Q: What does r2SCAN give for Al$_5$NAs$_4$ (space group #160) (remark: doubtful: the gap is so narrow that the bands may be inverted)?
A: The mean electron mass is 0.14 m_e.

Q: What does PBEsol give for ilmenite-type sodium metaniobate (remark: without LO-TO splitting)?
A: The top optical phonon is 778 cm-1.

Task: estimate the r2SCAN result for Ag$_2$BaSiTe$_2$SSe (space group #8).
Answer: mean distance from S to its nearest neighbour 2.114 Å and mean distance from Te to its nearest neighbour 2.525 Å

Task: estimate the LDA result for In$_2$ScN$_3$ (space group #71).
Answer: mean electron mass 0.13 m_e

Task: estimate the r2SCAN+SOC result for In$_2$AsN (space group #123) (under 4 GPa).
Answer: density of states within about 0.2 eV of the Fermi level 0.389 states/eV per atom and mean Fermi velocity 5.193 10⁵ m/s

Task: estimate the WC result for AlAuSr$_2$ (space group #160).
Answer: bulk modulus 26 GPa

Q: What does HSE06 give for Zn$_3$Se$_2$Te (space group #44)?
A: The calculated smallest direct gap is 2.067 eV.

Q: What does PBEsol give for D022 TaPd3 (space group I4/mmm) (+3% biaxial strain in the (001) plane, other dimensions held) (remark: without LO-TO splitting)?
A: The top optical phonon is 184 cm-1.

Q: What does HSE06 give for Zn$_3$CdSe$_3$Te (space group #25) (-1.2% uniaxial strain parallel to [010])?
A: The volume is 25.9 Å³/atom.

Q: What does r2SCAN+rVV10 give for CaTl2O2 (space group R-3m)?
A: The hole mass (harmonic mean over directions) is 0.709 m_e.

Measurements on AgAlTe2 (I-42d) find a volume of 29.31 Å³/atom (diffraction).
Task: estimate the r2SCAN result for AgAlTe2 (space group R-3m).
Answer: volume 24.8 Å³/atom

Q: What does HSE06 give for Na2AgRhCl6 (space group R3)?
A: The calculated band gap is 3.52 eV.

Task: estimate the SOGGA result for AsTeF (space group #186).
Answer: hole mass (harmonic mean over directions) 0.642 m_e

Task: estimate the HSE06 result for MAX-phase GaV$_2$C ((0001)-plane biaxial strain: -1.5%).
Answer: volume 11.4 Å³/atom

Q: What does HISS give for AuPdV$_3$ (space group #42)?
A: The calculated band gap is 0.00 eV.

Task: estimate the r2SCAN result for post-perovskite PtCaO$_3$ (remark: without LO-TO splitting).
Answer: top optical phonon 671 cm-1

Q: What does HSE06 give for In$_6$TiHfSc$_4$ (space group #139) (remark: doubtful)?
A: The volume is 21.7 Å³/atom.

Task: estimate the r2SCAN result for ZnHgTe$_2$ (space group #115) ((001)-plane biaxial strain: +1.5%).
Answer: mean lattice thermal conductivity at 300 K 1.878 W/(m K), lattice thermal conductivity across the c axis at 300 K 2.164 W/(m K), lattice thermal conductivity along the c axis at 300 K 1.306 W/(m K) and mean lattice thermal conductivity at 300 K with a single isotope of each element 1.894 W/(m K)

Q: What does PET-OMAD-S (machine-learned potential) give for InCuBa$_2$ (space group #225)?
A: The volume is 33.4 Å³/atom.

Task: estimate the PBEsol result for Pt$_5$Co$_4$ (space group #139).
Answer: energy of formation -0.06 eV/atom

Task: estimate the HSE06 result for Al$_2$PbMn (space group #139) (with the lattice vectors of MnGaAl$_2$).
Answer: net moment 0.88 μB/atom

Q: What does PBEsol give for CsCl-type HfCo (with the lattice vectors of CoIn)?
A: The net moment is 0.19 μB/atom.

Q: What does r2SCAN give for Ni$_3$Ta$_8$C (space group #89) (with the lattice vectors of Ta$_8$Si$_3$C)?
A: The density of states within about 0.4 eV of the Fermi level is 0.786 states/eV per atom.

Q: What does rVV10 give for Pt$_2$TaS$_3$Se$_3$ (space group #156) (-2.4% uniaxial strain parallel to [1$\bar{1}$00]) (remark: without LO-TO splitting)?
A: The top optical phonon is 317 cm-1.